1. tetragonal CO2 (P42/mnm): PET-OMAD-S+D3(BJ) (machine-learned potential) volume 14.8 Å³/atom [experiment: CO2 (Pa-3): volume 14.82 Å³/atom (150 K, diffraction)]
2. trigonal ordered SnS0.2SeTe0.8 (P3m1): HSE06+D3(BJ) (remark: doubtful: it includes the strain energy of another functional's geometry) formation energy -0.29 eV/atom
3. tetragonal V8Re (I4/mmm): r2SCAN meta-GGA bulk modulus 214 GPa
4. Heusler NbCo2Al, at 4 GPa: HSE06 hybrid DFT computed band gap 0.00 eV
5. trigonal CaYLi2Sn2 (P-3m1): HSE12s density of states within about 0.2 eV of the Fermi level 0.382 states/eV per atom
6. orthorhombic Ga2BN3 (Imm2), at 2.5 GPa: DD-RSH-CAM computed smallest direct gap 4.684 eV
7. Ag2InGaS4 (P-3m1): r2SCAN meta-GGA volume 22.2 Å³/atom
8. GdNbO4 (C2/c): DD-PBE0 largest spin moment on one atom 6.832 μB
9. hexagonal PtPd15 (P-6m2): PBEsol+SOC density of states within about 0.4 eV of the Fermi level 1.866 states/eV per atom
10. trigonal Mg2TeCl2 (P-3m1): r2SCAN+D3(BJ) elastic constant C13 13.71 GPa, elastic constant C33 34.72 GPa, elastic constant C44 11.96 GPa, Poisson's ratio (Hill average) 0.245, longitudinal speed of sound in a polycrystal 4.007 km/s, transverse speed of sound in a polycrystal 2.329 km/s
11. trigonal ordered SnS1.5Se0.25Te0.25 (P3m1): rev-vdW-DF2 volume 24.5 Å³/atom
12. chalcopyrite AgGaTe2: r2SCAN meta-GGA bulk modulus 47 GPa [experiment: bulk modulus 35.7 GPa (chalcopyrite)]